DFT results

r2SCAN run on CrVMoTaC2 in P4mm, tetragonal, +2% [110] uniaxial strain finished: calculated band gap E_g = 0.00 eV
LDA run on Al5InAs6 in C222, orthorhombic (remark: doubtful: it includes the strain energy of another functional's geometry) finished: enthalpy of formation = -0.42 eV atom⁻¹
r²SCAN+D3(BJ)-ATM run on MgAgCl3 in R-3, +4.5% biaxial strain in the (0001) plane finished: energy relative to the unstrained structure = 16.98 meV atom⁻¹, half-trace of the in-plane stress tensor (compression negative) = 2.468 GPa
PBEsol run on CdMgSi2SbAs3 in P1, triclinic finished: v_L (polycrystal) = 4.607 km s⁻¹, speed of sound (shear waves, polycrystal) = 2.446 km s⁻¹, elastic Debye temperature θ_D = 278.6 K
TM run on SnGe5C2 in R3m finished: calculated band gap E_g = 0.00 eV
PET-MAD-S 1.6 (machine-learned potential) run on PbRaSO6 in P312, trigonal finished: lowest ω_opt(Γ) (< 0 if imaginary) = 58.79 1/cm
WC run on NiPdCaP2 in I-4m2, tetragonal finished: V/N = 15.2 Å³ per atom
WC+SOC run on SnNi2La in R-3m, rhombohedral finished: electronic density of states near the Fermi level (within about 0.2 eV) = 0.850 states/eV per atom, average band velocity magnitude at E_F = 3.578 10⁵ m/s
PBEsol run on Be2FrBO3F2 in R32, rhombohedral finished: enthalpy of formation = -2.84 eV atom⁻¹
r²SCAN+D3(BJ) run on silver aluminum telluride in P3m1, trigonal finished: V/N = 26.5 Å³ per atom; vs experiment: AgAlTe2 (I-42d): volume = 29.31 Å³/atom (diffraction)
MS-B86bl run on ordered In0.25Ga0.75P in Amm2, orthorhombic, in the unit cell of InGa3As4 finished: calculated E_g (direct) = 0.767 eV
r²SCAN+D3(BJ) run on TaBTe in R-3m, rhombohedral finished: mass density = 10.58 g/cm3, average nearest-neighbor distance = 2.374 Å, lattice parameter a = 3.313 Å, length of lattice vector c = 31.63 Å, mean Te-site bond distance (CN = 3) = 2.792 Å
PBEsol+DMFT run on SnCuO2 in P6_3/mmc, hexagonal finished: maximum long-time d-shell magnetic moment in the paramagnetic phase = 0.871 μB, highest instantaneous on-site magnetic moment of the d electrons = 0.964 μB
HSE06+D3 run on selenium dioxide in Pmc2_1, orthorhombic, +3% [010] uniaxial strain finished: maximum first-shell bond length around oxygen = 1.793 Å
PBEsol run on PdRb2H6 in Fm-3m, cubic finished: stiffness matrix element C44 = 7.38 GPa, isotropic Poisson ratio (VRH) = 0.290, v_L (polycrystal) = 2.819 km s⁻¹, speed of sound (shear waves, polycrystal) = 1.532 km s⁻¹, elastic Debye temperature θ_D = 198.8 K
LDA run on Ag2HgGeS4 in I-42m, -3% biaxial strain in the (001) plane finished: V/N = 21.4 Å³ per atom
PBEsol run on FeInBr6 in P-1, triclinic (remark: doubtful) finished: m_e* = 1.53 m_e
MS2 run on anosovite-type tantalum(V) nitride, (010) in-plane biaxial strain of +1.5% finished: calculated E_g (direct) = 1.543 eV
PET-MAD-S 1.6 (machine-learned potential) run on Al2Ag3La in Cmmm, orthorhombic finished: V/N = 20.0 Å³ per atom; vs experiment: Al2Ag3La (P6/mmm): volume = 20.21 Å³/atom (diffraction)
SevenNet-l3i5 (machine-learned potential) run on Al2Ga2InN5 in R3m, rhombohedral finished: enthalpy of formation = -0.70 eV atom⁻¹
PBEsol run on InCuSb in P2_1/m, monoclinic finished: lowest ω_opt(Γ) (< 0 if imaginary) = 51.88 1/cm, electron-phonon mass enhancement parameter λ = 0.803, conduction-electron mean free path at 300 K = 5.468 nm
r²SCAN+rVV10 run on In2Zn2PtPdTi2 in P-4m2, tetragonal finished: calculated band gap E_g = 0.00 eV
r²SCAN-L run on Pt7Sn in Fm-3m finished: enthalpy of formation = -0.18 eV atom⁻¹
HSE06 run on SnY2S in R-3m, rhombohedral, in the unit cell of Y2GeS finished: lowest ω_opt(Γ) (< 0 if imaginary) = 141.0 1/cm
r2SCAN run on NaPVO4 in I-4, tetragonal finished: mass density = 2.850 g/cm3, average nearest-neighbor distance = 1.726 Å, lattice parameter a = 5.429 Å, length of lattice vector c = 6.677 Å, mean P-site bond distance (CN = 4) = 1.544 Å
optB86b-vdW run on MoNbSeTe3 in P3m1, trigonal, (0001) in-plane biaxial strain of -1.5% finished: electronic density of states near the Fermi level (within about 0.2 eV) = 0.673 states/eV per atom
SevenNet-0 (machine-learned potential) run on CuAu2BiSe4 in I-42m finished: V/N = 26.8 Å³ per atom
PBEsol run on CuPtW in P4/nmm, tetragonal finished: stiffness matrix element C33 = 314.1 GPa, stiffness matrix element C44 = 111.4 GPa, orientationally averaged unscreened plasma frequency = 5.207 eV, ω_p (basal plane) = 5.820 eV, Drude plasma energy ħω_p along the c axis = 3.687 eV, ⟨ρλ⟩ (orientational average) = 11.72 10⁻¹⁶ Ω m²
WC run on KLiS in P4/nmm (remark: doubtful) finished: hole conductivity effective mass (directional harmonic mean) = 1.103 m_e
r2SCAN run on K2NaP in Fm-3m, cubic (remark: doubtful) finished: direction-averaged optical dielectric constant = 6.953, directionally averaged long-wavelength refractive index = 2.637
r2SCAN run on ZnPb3Se4 in Amm2, orthorhombic (remark: without LO-TO splitting) finished: top zone-centre optical mode = 173 1/cm
rVV10 run on TlOsOCl4 in C2/m, monoclinic (remark: without LO-TO splitting) finished: top zone-centre optical mode = 734 1/cm